Computed values

Formula  Space group  Theory  Remark  Result  experiment
Ga4Ti2Lu  I4/mmm, tetragonal  DFT-r2SCAN  -  max. atomic moment 0.73 μ_B; μ_0M_s 0.00 T; spin polarization ratio at the Fermi energy (absolute value) 0.0 %; energy of the lowest non-ferromagnetic order relative to the ferromagnetic state -12 meV per magnetic atom  -
CsMnTe2  I-4m2  DFT-r2SCAN  -  max. atomic moment 4.18 μ_B; μ_0M_s 0.31 T; spin polarization ratio at the Fermi energy (absolute value) 100 %; energy of the lowest non-ferromagnetic order relative to the ferromagnetic state 26 meV per magnetic atom  -
CoTcSc2  Fm-3m, cubic  DFT-r2SCAN  -  max. atomic moment 1.36 μ_B; μ_0M_s 0.00 T; spin polarization ratio at the Fermi energy (absolute value) 0.0 %; energy of the lowest non-ferromagnetic order relative to the ferromagnetic state -175 meV per magnetic atom  -
Li3CoF6  Pna21  r²SCAN+U  the magnetic order is undecided  max. atomic moment 3.13 μ_B; μ_0M_s 0.00 T; energy of the lowest non-ferromagnetic order relative to the ferromagnetic state 0.0 meV per magnetic atom  -
Mn2Li7O6F3  P-31m, trigonal  r²SCAN+U  the magnetic order is undecided  max. atomic moment 2.61 μ_B; μ_0M_s 0.48 T; energy of the lowest non-ferromagnetic order relative to the ferromagnetic state 0.0 meV per magnetic atom  -
NiMnPo2O6  R3  r²SCAN+U  -  max. atomic moment 4.11 μ_B; μ_0M_s 0.26 T; energy of the lowest non-ferromagnetic order relative to the ferromagnetic state -41 meV per magnetic atom  -
CrSeBr  Amm2, orthorhombic  r²SCAN+rVV10  the magnetic order is undecided  max. atomic moment 2.94 μ_B; μ_0M_s 0.00 T; energy of the lowest non-ferromagnetic order relative to the ferromagnetic state -1 meV per magnetic atom  -
MnLiBr4  P21/c, monoclinic  DFT-HSE06  -  max. atomic moment 3.97 μ_B; μ_0M_s 0.30 T; energy of the lowest non-ferromagnetic order relative to the ferromagnetic state 3 meV per magnetic atom  -
Ni2F5  Cmmm, orthorhombic  r²SCAN+U  -  max. atomic moment 1.43 μ_B; μ_0M_s 0.00 T; spin polarization ratio at the Fermi energy (absolute value) 0.0 %; energy of the lowest non-ferromagnetic order relative to the ferromagnetic state -10 meV per magnetic atom  -
LiNbO3-type GaFeO3  R3c, rhombohedral  DFT-r2SCAN  -  max. atomic moment 3.79 μ_B; μ_0M_s 0.00 T; energy of the lowest non-ferromagnetic order relative to the ferromagnetic state -222 meV per magnetic atom  GaFeO3 (Pna21): ordered moment = 4.5 μB (for Fe, Fe2 site); GaFeO3 (orthorhombic Pc2_1n, Pna21): saturation moment per atom = 0.09 μB (ceramic, 5 K, vibrating sample magnetometry)
FeNi5Li2O8  Cmmm, orthorhombic  r²SCAN+U  the magnetic order is undecided  max. atomic moment 3.85 μ_B; μ_0M_s 0.49 T; spin polarization ratio at the Fermi energy (absolute value) 100 %; energy of the lowest non-ferromagnetic order relative to the ferromagnetic state -55 meV per magnetic atom  -
VSeS3  P-1, triclinic  r²SCAN+rVV10  -  max. atomic moment 1.04 μ_B; μ_0M_s 0.00 T; energy of the lowest non-ferromagnetic order relative to the ferromagnetic state -108 meV per magnetic atom  -
SnGd2Se2I4  P-3m1, trigonal  r²SCAN+rVV10  -  max. atomic moment 6.99 μ_B; μ_0M_s 0.00 T; energy of the lowest non-ferromagnetic order relative to the ferromagnetic state -1 meV per magnetic atom  -
MoCoMg2O6  R3, rhombohedral  r²SCAN+U  -  max. atomic moment 2.53 μ_B; μ_0M_s 0.00 T; energy of the lowest non-ferromagnetic order relative to the ferromagnetic state -1 meV per magnetic atom  -
KBaHg2Sn2  P-3m1  DFT-r2SCAN  the magnetic order is undecided  max. atomic moment 0.09 μ_B; μ_0M_s 0.04 T; spin polarization ratio at the Fermi energy (absolute value) 62 %; energy of the lowest non-ferromagnetic order relative to the ferromagnetic state 3 meV per magnetic atom  -
GaMnH3  Pm-3m, cubic  DFT-r2SCAN  -  max. atomic moment 3.15 μ_B; μ_0M_s 0.95 T; spin polarization ratio at the Fermi energy (absolute value) 30 %; energy of the lowest non-ferromagnetic order relative to the ferromagnetic state 110 meV per magnetic atom  -
MoLi2F5  C2/m, monoclinic  r²SCAN+U  -  max. atomic moment 1.73 μ_B; μ_0M_s 0.00 T; energy of the lowest non-ferromagnetic order relative to the ferromagnetic state -30 meV per magnetic atom  -
Co3ScB2  P6/mmm, hexagonal  DFT-r2SCAN  -  max. atomic moment 0.56 μ_B; μ_0M_s 0.00 T; spin polarization ratio at the Fermi energy (absolute value) 0.0 %; energy of the lowest non-ferromagnetic order relative to the ferromagnetic state -11 meV per magnetic atom  -
Rb2CuF6  I4/mmm  DFT-r2SCAN  -  max. atomic moment 0.52 μ_B  -
TaSi2P2  R3m  DFT-r2SCAN  the magnetic order is undecided  max. atomic moment 0.39 μ_B; μ_0M_s 0.00 T; spin polarization ratio at the Fermi energy (absolute value) 0.0 %; energy of the lowest non-ferromagnetic order relative to the ferromagnetic state -2.2 meV per magnetic atom  -
V2ZrH3  R3m, rhombohedral  DFT-r2SCAN  the magnetic order is undecided  max. atomic moment 0.32 μ_B; μ_0M_s 0.00 T; spin polarization ratio at the Fermi energy (absolute value) 0.0 %; energy of the lowest non-ferromagnetic order relative to the ferromagnetic state -1 meV per magnetic atom  -
K2PdPb  Fm-3m  DFT-r2SCAN  the magnetic order is undecided  max. atomic moment 0.70 μ_B; μ_0M_s 0.00 T; spin polarization ratio at the Fermi energy (absolute value) 0.0 %  -
CoThSb  P63mc, hexagonal  DFT-r2SCAN  the magnetic order is undecided  max. atomic moment 0.68 μ_B; μ_0M_s 0.00 T; spin polarization ratio at the Fermi energy (absolute value) 0.0 %; energy of the lowest non-ferromagnetic order relative to the ferromagnetic state -3 meV per magnetic atom  -
Ti2KOS2  P4/mmm, tetragonal  DFT-r2SCAN  -  max. atomic moment 0.66 μ_B; μ_0M_s 0.00 T; spin polarization ratio at the Fermi energy (absolute value) 0.0 %; energy of the lowest non-ferromagnetic order relative to the ferromagnetic state -8 meV per magnetic atom  -